HSE06 gives SrLa2S2F4 (I4/mmm) a computed band gap of 2.69 eV. r²SCAN gives orthorhombic Cu₂ZnSiSe₄ (-1% equibiaxial strain in (010)) a computed band gap of 1.00 eV. In experiments on unstrained Cu2ZnSiSe4 (wurtz-stannite, Pmn21), the band gap is 2.2 eV (indirect, E parallel to c, extrapolated to 0 K). optB88-vdW gives In8P7Sb (P-4m2) (on the lattice of In8As7Sb) a computed band gap of 0.00 eV. HSE06 predicts that MnPbSb₂O₈ (Cmmm, no. 65) (lattice parameters set to MnSnSb₂O₈ values) has a computed band gap of 0.00 eV. mBJ gives Sr₃WO₆ (Fm3̄m, no. 225) (external pressure of 3 GPa) a computed band gap of 4.02 eV. PBEsol predicts that SnGe5Se6 (P2/m) has a computed band gap of 0.00 eV. HSE06 predicts that MgHgZn₂Te₄ (Amm2, no. 38) (-2% equibiaxial strain in (010)) has a computed band gap of 1.38 eV. LAK predicts that Sr₂TeSe₂ (I4/mmm, no. 139) (external pressure of 1 GPa) has a computed band gap of 1.17 eV. LAK gives PbSO₃ (P2₁/m, no. 11) (applied [010]–[100] shear of +2.4%) a computed band gap of 3.84 eV. r²SCAN gives SrY₃Mg₄ (P4/mmm, no. 123) (lattice parameters set to SrCa₃Mg₄ values) a computed band gap of 0.00 eV. GAM predicts that KYbBr₃ (Pm3̄m, no. 221) (+0.75% equibiaxial strain in (111)) (remark: 4f levels left out) has a computed band gap of 3.59 eV. rev-vdW-DF2 predicts that Ti₂VSSe₅ (P3m1, no. 156) has a computed band gap of 0.00 eV. HSE06 predicts that Li₃Y₃Pd₂PtSi₃ (Cm, no. 8) (ordered Cm structure) has a computed band gap of 0.99 eV. vdW-DF-cx predicts that C₁₂H₄N₂Te₂ (P1̄, no. 2) has a computed band gap of 0.55 eV. sX-LDA predicts that Ba₂Sr₂Se₃Te (Pmmm, no. 47) (+2% equibiaxial strain in (001)) has a computed band gap of 2.29 eV. LDA gives Hf₂VIn (P4/mmm, no. 123) (+1% biaxial strain in (001), no Poisson relaxation) a computed band gap of 0.00 eV. HSE06 predicts that 4H-Ag (P63/mmc) (-2% uniaxial strain along [11-20]) has a computed band gap of 0.00 eV. In experiments on unstrained Ag (phase not stated), the band gap is 0 eV (a metal, no gap). PBEsol predicts that ScAgHfS4 (Imma) (on the lattice of ScAgHfSe4) has a computed band gap of 0.84 eV. HSE06 predicts that Ba2ScBiPb2O9 (Cmmm) has a computed band gap of 2.03 eV. PBEsol+SOC gives InMoN₂ (R3̄m, no. 166) a computed band gap of 0.00 eV. BEEF-vdW gives Pt₂Sn₃ (P2₁/m, no. 11) (+3% equibiaxial strain in (010)) a computed band gap of 0.00 eV. DD-RSH-CAM predicts that Al₅Sb₃Te₃ (Pmm2, no. 25) (+1% equibiaxial strain in (001)) has a computed band gap of 1.43 eV. HSE06 gives Sc₂S₃ (Fddd, no. 70) (+2.4% biaxial strain in (001), no Poisson relaxation) a computed band gap of 2.09 eV. Experimentally, unstrained Sc2S3 (Fddd) has a band gap of 2.8 eV. PBE0 predicts that GdNbO4 (C2/c) (+2% uniaxial strain along [010], other dimensions held) (remark: doubtful: the k-points may have missed a band edge, or a crossing of bands) has a computed band gap of 5.90 eV. In experiments on unstrained GdNbO4 (monoclinic fergusonite, C2/c), the band gap is 4.93 eV (powder, UV-vis diffuse reflectance). HSEsol gives MoNbCo₂Si₄ (P4̄m2, no. 115) a computed band gap of 0.00 eV. r²SCAN gives Zr₆CuP₂ (P6̄2m, no. 189) a computed band gap of 0.00 eV. HSE03 predicts that Ag₃CoCu₆Al₂ (Cm, no. 8) (lattice parameters set to Ru₃CoCu₆Al₂ values) has a computed band gap of 0.00 eV. HSE06 predicts that Hg₈Se₃Te₅ (P3m1, no. 156) has a computed band gap of 0.00 eV. PBEsol gives YAg₂Si₂ (I4/mmm, no. 139) a computed band gap of 0.00 eV. r²SCAN predicts that MgCd₃O₄ (Pmmm, no. 47) (+1.5% equibiaxial strain in (001)) has a computed band gap of 0.43 eV. r²SCAN gives Zr₃Ni₄Ge₂Si₂ (Immm, no. 71) (+3% biaxial strain in (010), no Poisson relaxation) a computed band gap of 0.00 eV. HSE06 predicts that In₂Ga₃AlAs₆ (P1, no. 1) (C2 configuration, 43% heteroatomic pairs) has a computed band gap of 1.14 eV.